Simulation summary

Task: estimate the HSEsol result for WMo3S2Se6 [P3m1].
Answer: theoretical smallest direct gap 1.095 eV

Q: What does LAK give for rhombohedral BaPbOS [R3m, no. 160] ([0001] axis strained uniaxially by +1%)?
A: The theoretical smallest direct gap is 2.591 eV.

Task: estimate the HSE06@PBE result for cubic Rb4SeS4 [P-43m, no. 215] (sheared by +1.5% between the [110] and [001] axes).
Answer: theoretical smallest direct gap 1.871 eV

Task: estimate the HSE06@PBE result for cubic SrSeO4 [F-43m, no. 216].
Answer: theoretical smallest direct gap 4.755 eV

Q: What does HSE06@PBE give for TaO2F [P4/mmm] (-1.2% uniaxial strain along [001])?
A: The theoretical smallest direct gap is 4.328 eV.
As measured, unstrained TaO2F (perovskite-type with empty A site, Pm-3m) has a band gap of 4.1 eV (powder, diffuse reflectance).

Q: What does PBE0@PBE give for Zr3N4 [I-43d]?
A: The theoretical smallest direct gap is 3.566 eV.
Measurements on Zr3N4 (cubic Th3P4 type, I-43d) find a band gap of 1.6 eV (direct; spectroscopy combined with theory, soft X-ray spectroscopy).

Task: estimate the r²SCAN+SOC result for rhombohedral Lu2O3 [R3m, no. 160].
Answer: theoretical smallest direct gap 3.097 eV
In the lab, Lu2O3 (cubic, Ia-3) shows a band gap of 5.8 eV.

Task: estimate the HSE06 hybrid DFT result for monoclinic Ba2LaTaO6 [C2/m, no. 12].
Answer: theoretical smallest direct gap 5.126 eV

Task: estimate the HSE06 hybrid DFT result for RbAu3PI [P3m1] (+1.5% shear strain between [11-20] and [0001]).
Answer: theoretical smallest direct gap 1.065 eV

Q: What does RPBE give for cubic SrTiO3 [Pm-3m] (-4.5% biaxial strain in the (111) plane)?
A: The theoretical smallest direct gap is 2.028 eV.
In the lab, unstrained SrTiO3 (cubic perovskite, Pm-3m) shows a smallest direct gap of 3.75 eV.

Q: What does HSE06@PBE give for monoclinic GaAl2As3 [Cc, no. 9]?
A: The theoretical smallest direct gap is 2.264 eV.

Task: estimate the PBE0@PBE result for NbN [I41md].
Answer: theoretical smallest direct gap 1.782 eV

Q: What does HSE03 give for monoclinic AgP2 [P2_1/c, no. 14]?
A: The theoretical smallest direct gap is 1.187 eV.

Task: estimate the HSEsol result for tetragonal Pb2SnTiO6 [P4mm, no. 99] ((001) in-plane biaxial strain of +2%).
Answer: theoretical smallest direct gap 3.425 eV

Q: What does HSE06 hybrid DFT give for tetragonal perovskite BaTiO3 ((001) in-plane biaxial strain of -1%)?
A: The theoretical smallest direct gap is 3.724 eV.
Experiment gives unstrained BaTiO3 (P4mm) a smallest direct gap of 3.05 eV (298 K, optical absorption).

Q: What does B3LYP give for cubic Tl3PBr6 [Fm-3m, no. 225] (lattice fixed to that of Cs3PBr6)?
A: The theoretical smallest direct gap is 2.497 eV.

Task: estimate the DFT-LDA result for rhombohedral ZrNCl [R-3m, no. 166] ((0001) in-plane biaxial strain of -1.5%).
Answer: theoretical smallest direct gap 2.208 eV
Experimentally, unstrained ZrNCl (R-3m) has a smallest direct gap of 3.4 eV (at an unstated temperature, by optical absorption).

Task: estimate the optB86b-vdW result for AlB2P3 [Cmcm] (at 2 GPa) (remark: doubtful: the gap is so narrow that the bands may be crossed or inverted).
Answer: theoretical smallest direct gap 0.585 eV

Task: estimate the HSE06@PBE result for orthorhombic GeSi5 [Imm2, no. 44].
Answer: theoretical smallest direct gap 1.645 eV

Task: estimate the rev-vdW-DF2 result for trigonal Ge2BiGaS5 [P3m1, no. 156] (3 GPa) (remark: doubtful: the gap is so narrow that the bands may be crossed or inverted).
Answer: theoretical smallest direct gap 0.460 eV

Task: estimate the HSE06@PBE result for orthorhombic GaAl2Sb3 [Imm2, no. 44] ([010] axis strained uniaxially by +2.25%).
Answer: theoretical smallest direct gap 1.440 eV

Task: estimate the AM05 result for trigonal HfSiC2 [P3m1, no. 156] ([0001] axis strained uniaxially by -2%).
Answer: theoretical smallest direct gap 1.591 eV

Task: estimate the r2SCAN meta-GGA result for trigonal ordered CuGa0.5Al0.5O2 [P-3m1, no. 164].
Answer: theoretical smallest direct gap 2.648 eV

Task: estimate the GW (G₀W₀@PBE) result for tetragonal KAg2PS4 [I-42m, no. 121] ((100) in-plane biaxial strain of +3%).
Answer: theoretical smallest direct gap 3.002 eV

Q: What does LDA (VWN) give for a sheet of Pb2SSe (on the lattice of Sn2SSe) (remark: doubtful: the k-points may have missed a band edge, or a crossing of bands)?
A: The theoretical smallest direct gap is 0.799 eV.

Q: What does DFT (PBE) give for defect chalcopyrite CdAl2Te4 [I-4]?
A: The theoretical smallest direct gap is 1.647 eV.

Q: What does PBE0@PBE give for hexagonal Lu2GaBiO6 [P-6m2, no. 187]?
A: The theoretical smallest direct gap is 4.452 eV.

Q: What does PBEsol0 give for rhombohedral ordered PbSe0.5Te0.5 [R-3m, no. 166] ((0001) in-plane biaxial strain of +1%)?
A: The theoretical smallest direct gap is 1.546 eV.
When unstrained PbSe0.5Te0.5 (alloy, Fm-3m) is measured, the band gap is 0.3 eV (300 K, optical gap).

Task: estimate the DFT (PBEsol) result for hexagonal InGa2N3 [P6_3mc, no. 186] ([11-20] axis strained uniaxially by +3%).
Answer: theoretical smallest direct gap 0.476 eV

Task: estimate the HSE06 hybrid DFT result for tetragonal Sr2HfPbO6 [P4/mmm, no. 123] (6 GPa).
Answer: theoretical smallest direct gap 4.107 eV

Q: What does DFT (PBE) give for cubic ordered LiBr0.75Cl0.25 [Pm-3m, no. 221] (sheared by +3.38% between the [001] and [110] axes)?
A: The theoretical smallest direct gap is 5.079 eV.

Task: estimate the DFT (PBEsol) result for trigonal Cd4Zn2S3Se3 [P3m1, no. 156].
Answer: theoretical smallest direct gap 0.645 eV